Compound & Symmetry & System & measured & Method & Atomic volume [Å^3/atom] \\
\hline
Sr6ZrO8 & Fm-3m & - & - & r2SCAN meta-GGA & 17 \\
Ba$_{4}$Mn$_{8}$O$_{27}$Sr$_{5}$Ti & R3m & - & - & r2SCAN meta-GGA & 13 \\
La4YAu2Bi & I4/mcm & - & - & r2SCAN+rVV10 & 30 \\
Cu$_{2}$I$_{2}$Te$_{3}$ & R$\bar{3}$m & - & - & r2SCAN+rVV10 & 31 \\
C$_{2}$Hf$_{8}$N$_{8}$NaY & P2/m & - & - & DFT (PBEsol) & 12 \\
As$_{8}$Bi$_{14}$MoS$_{12}$Y & Cm & - & - & r2SCAN+rVV10 & 26 \\
CGe$_{7}$In$_{7}$O$_{28}$Y & P1 & - & - & r2SCAN meta-GGA & 13 \\
NO$_{4}$Sr$_{4}$Y & I4/m & - & - & r2SCAN meta-GGA & 17 \\
NbO$_{4}$Ru & I4$_{1}$md & - & - & r2SCAN meta-GGA & 11 \\
SrTh2(CN2)2N2 & R-3m & - & - & r2SCAN meta-GGA & 17 \\
Ni3Pd13 & Amm2 & - & - & r2SCAN meta-GGA & 14 \\
sodium tetratungstate (Na$_{2}$W$_{4}$O$_{13}$) & P$\bar{1}$ & no spin & - & r2SCAN meta-GGA & 14 \\
CuGeHo$_{3}$S$_{7}$ & P6$_{3}$ & - & - & r2SCAN meta-GGA & 20 \\
PaS2I & Cmcm & - & - & r2SCAN+rVV10 & 26 \\
wolframite indium tantalate & - & - & volume 11.98 Å³/atom (diffraction) & r2SCAN meta-GGA & 12 \\
Ba$_{3}$BiO$_{5}$ & P2$_{1}$/c & - & - & r2SCAN+rVV10 & 19 \\
Cu2MoTe4 & I-42m & - & - & r2SCAN meta-GGA & 29 \\
AlBeFeNb & F$\bar{4}$3m & - & - & r2SCAN meta-GGA & 12 \\
ordered Mg$_{0.25}$Zn$_{0.75}$O & R3m & - & - & r2SCAN+rVV10 & 12 \\
hcp iridium & P6$_{3}$/mmc & - & Ir (Fm-3m): volume 14.15 Å³/atom (diffraction) & r2SCAN meta-GGA & 14 \\
C$_{6}$Nb$_{7}$ & R$\bar{3}$ & - & - & r2SCAN meta-GGA & 12 \\
In$_{3}$La$_{2}$Pb$_{5}$ & Cmmm & - & - & r2SCAN meta-GGA & 30 \\
C$_{3}$Nb$_{4}$ & Cmmm & - & - & r2SCAN meta-GGA & 13 \\
KVO$_{3}$·H$_{2}$O & P2$_{1}$2$_{1}$2$_{1}$ & - & - & r2SCAN meta-GGA & 12 \\